DFT results

When AgCd$_2$InSe$_4$ [I-42m] is calculated with GGA-PBEsol (remark: doubtful: the gap is so narrow that the bands may be crossed or inverted), the theoretical band gap is 0.12 eV. We ran TPSS on TiTaWAg [P4mm] and found that its density of states within about 0.2 eV of the Fermi level is 0.989 states/eV per atom and its mean Fermi velocity is 3.254 10⁵ m/s. We ran DD-RSH-CAM on NaMg$_4$Sb$_3$ [R-3m] and found that its theoretical smallest direct gap is 1.423 eV. We ran optB88-vdW on RbKAu$_2$C$_4$ [P-4m2] and found that its theoretical band gap is 2.00 eV. When TaVSn2 [I4mm] (at 3 GPa) is calculated with HSE06 hybrid DFT, the density of states within about 0.2 eV of the Fermi level is 0.644 states/eV per atom and the mean Fermi velocity is 3.267 10⁵ m/s. When Ti$_3$TaO [Pm-3m] is calculated with LDA+U (remark: without LO-TO splitting), the highest zone-center phonon frequency is 577 cm-1. When In5GaAsP3Sb2 [P1] is calculated with HSE06 hybrid DFT, the hole mass (harmonic mean over directions) is 0.109 m_e and the energy of mixing from In5GaP4Sb2 and In5GaAs4Sb2 in the C222 structure is 1.312 meV/atom. When AgCuAl$_2$Te$_4$ [I-4] is calculated with HSE06 hybrid DFT, the theoretical smallest direct gap is 2.074 eV. We ran HSE06 hybrid DFT on CuIn$_3$Sb$_2$Te$_2$ [P-4m2] (-3% uniaxial strain along [100], other dimensions held) and found that its theoretical smallest direct gap is 0.543 eV. When CaLaPd [Cmcm] is calculated with SevenNet-l3i5 (machine-learned potential) (remark: without LO-TO splitting), the highest zone-center phonon frequency is 154 cm-1. We ran r2SCAN meta-GGA on MgZrSiO5 [Cc] and found that its static dielectric constant is 12.2. When ZrPt$_2$S$_2$Te$_4$ [P3m1] (+1.5% biaxial strain in the (0001) plane) is calculated with rVV10, the lowest optical phonon at the zone centre (negative if imaginary) is 24.84 cm⁻¹. When VPd3 [Fmmm] is calculated with mBEEF, the net magnetic moment is 0.39 μB/atom. When In$_3$AlP$_3$Bi [R3m] is calculated with GGA-PBEsol (remark: without LO-TO splitting), the highest zone-center phonon frequency is 369 cm-1. When TaNb$_2$N$_3$ [P6$_3$/mmc] is calculated with MACE-MPA-0 (machine-learned potential), the formation energy is -1.10 eV/atom. We ran PET-OMAD-S (machine-learned potential) on YCuS$_2$ [P3m1] (on the lattice of YCuSe2) (remark: without LO-TO splitting) and found that its highest zone-center phonon frequency is 275 cm-1. We ran DD-r²SCANH on NbPO5 [P4/nmm] and found that its theoretical band gap is 6.10 eV. We ran HSE06 hybrid DFT on CaPbTeBr2 [P2/m] and found that its theoretical band gap is 2.62 eV. When Ga3AlP2Sb2 [P3m1] (+1% uniaxial strain along [11-20]) is calculated with GGA-PBEsol, the lowest optical phonon at the zone centre (negative if imaginary) is 39.18 cm⁻¹. When NiPd5Ag2 [P2/m] (on the lattice of Pd5PtAg2) is calculated with PET-OMat-S (machine-learned potential), the lowest optical phonon at the zone centre (negative if imaginary) is 51.93 cm⁻¹. We ran PBEsol+D3(BJ) on SbN2Se2 [C2/m] and found that its density of states within about 0.4 eV of the Fermi level is 0.297 states/eV per atom. When CaVSb2 [R3m] is calculated with r2SCAN meta-GGA, the net magnetic moment is 0.45 μB/atom. We ran rVV10 on W2Ti2S7Se [P3m1] and found that its density of states within about 0.4 eV of the Fermi level is 0.305 states/eV per atom. We ran DFT-LDA on B1 cadmium sulfide (-1% biaxial strain in the (110) plane) (remark: without LO-TO splitting) and found that its highest zone-center phonon frequency is 167 cm-1. In experiments on CdS (F-43m), the highest zone-centre phonon is 246 cm⁻¹ (film, 4.1 nm, 100 K, in situ resonant Raman).